* Ni5Si (space group C2/m): PBEsol computed band gap 0.00 eV
* Cs2SiH6 (space group Fm-3m): PBEsol hole mass (harmonic mean over directions) 1.742 m_e, shear modulus (Hill average) 9.56 GPa, Young's modulus (Hill average) 24.66 GPa, elastic constant C11 31.28 GPa, elastic constant C12 13.67 GPa
* Cd5Hg2Te7 (space group R3m), +3% biaxial strain in the (0001) plane: HSE06 computed smallest direct gap 0.601 eV
* trigonal Ni2In3 (space group P-3m1): MACE-MPA-0 (machine-learned potential) volume 18.3 Å³ per atom; vs measured: volume = 17.65 Å³/atom (diffraction)
* monoclinic Co2Pd3Ni3 (space group Pm): PET-OMat-S (machine-learned potential) bulk modulus 170 GPa
* triclinic Pd7Al (space group P-1): r2SCAN formation energy -0.34 eV per atom
* tetragonal Hf3VO8 (space group P-4m2): r2SCAN density 9.382 g/cm³, mean distance to the nearest neighbour 2.013 Å, lattice constant a 3.509 Å, lattice constant c 10.27 Å, mean distance from the V site to its 4 nearest neighbours 1.973 Å
* La4SiGe3 (space group Cm): SevenNet-l3i5 (machine-learned potential) (remark: without LO-TO splitting) highest zone-center phonon 206 cm⁻¹
* tetragonal SnSiAs2 (space group I-42d): PBEsol density of states within about 0.2 eV of the Fermi level 0.137 states/eV per atom
* cubic Zr4Co7Ge6 (space group Im-3m): TM (remark: doubtful: it includes the strain energy of another functional's geometry) formation energy -0.72 eV per atom
* W3In (space group P4/mmm): HSE06 elastic constant C33 256.5 GPa, elastic constant C44 133.3 GPa, Poisson's ratio (Hill average) 0.294, longitudinal speed of sound in a polycrystal 4.521 km/s, transverse speed of sound in a polycrystal 2.441 km/s, elastic Debye temperature 315.1 K
* monoclinic ZrTi3Se12 (space group Cm), +1% uniaxial strain along [100], other dimensions held: r²SCAN+D3(BJ) energy relative to the unstrained cell 0.536 meV/atom, uniaxial stress, positive in tension 0.921 GPa
* trigonal magnesium sulfide (space group P3m1): mBJ hole mass (harmonic mean over directions) 1.329 m_e
* orthorhombic Fe5Pb (space group Cmmm): PET-OMat-S (machine-learned potential) volume 13.8 Å³ per atom
* orthorhombic C10H4F2O2S (space group Pnma): LDA electron effective mass 2.59 electron masses
* rhombohedral C3I3N3 (space group R-3c), at 3 GPa: r²SCAN+D3(BJ) (remark: doubtful) hole mass (harmonic mean over directions) 1.962 m_e
* rhombohedral lanthanum yttrium oxide (space group R-3), -1.5% biaxial strain in the (11-20) plane: r2SCAN volume 15.8 Å³ per atom
* orthorhombic CdZn4S3Te2 (space group Imm2): SCAN hole mass (harmonic mean over directions) 0.526 m_e
* orthorhombic Rh5Ag3 (space group Pmm2): PBEsol density of states within about 0.2 eV of the Fermi level 1.405 states/eV per atom
* monoclinic ZnHg2S3 (space group Cc): r2SCAN electron effective mass 0.07 electron masses
* MnGa2BiO8 (space group Cmmm): HSE06 magnetic moment 0.17 μB per atom
* beta-cristobalite silica (space group I-42d): DD-r²SCANH computed smallest direct gap 10.57 eV; vs measured: SiO2 (P42/mnm): optical gap = 8.75 eV (single crystal, 290 K, optical absorption threshold)
* ScAgGe2 (space group P4/nmm): PBEsol bulk modulus 95 GPa
* rhombohedral Pb3Cd2S4Se (space group R3m): r2SCAN (remark: doubtful: it includes the strain energy of another functional's geometry) formation energy -0.68 eV per atom
* rhombohedral PbTaNbV2O11 (space group R3m), -2% biaxial strain in the (0001) plane: r2SCAN electron effective mass 0.91 electron masses
* tetragonal TaNi2Al5 (space group I4/mmm), at 6 GPa: HISS+SOC volume 13.2 Å³ per atom
* monoclinic Ag2HgSnSTe3 (space group Cm), +1.6% biaxial strain in the (010) plane, other dimensions held: PBEsol0 computed band gap 0.88 eV
* HfPdSb (space group P-62m), +0.5% biaxial strain in the (0001) plane: PBEsol density of states within about 0.2 eV of the Fermi level 0.744 states/eV per atom, energy relative to the unstrained cell 0.336 meV/atom, mean in-plane stress, positive in tension 0.741 GPa
* monoclinic Mg2HgO3 (space group P2/m): LDA formation energy -2.02 eV per atom
* monoclinic LaPdAl (space group C2/m): OFR2 (remark: doubtful: it includes the strain energy of another functional's geometry) formation energy -0.77 eV per atom
* triclinic C4H5N3O2 (space group P1), at 6 GPa: HSE06+D3(BJ) (remark: without LO-TO splitting) highest zone-center phonon 3307 cm⁻¹
* orthorhombic Mg2InSbN4 (space group Pmn21): r2SCAN electron effective mass 0.17 electron masses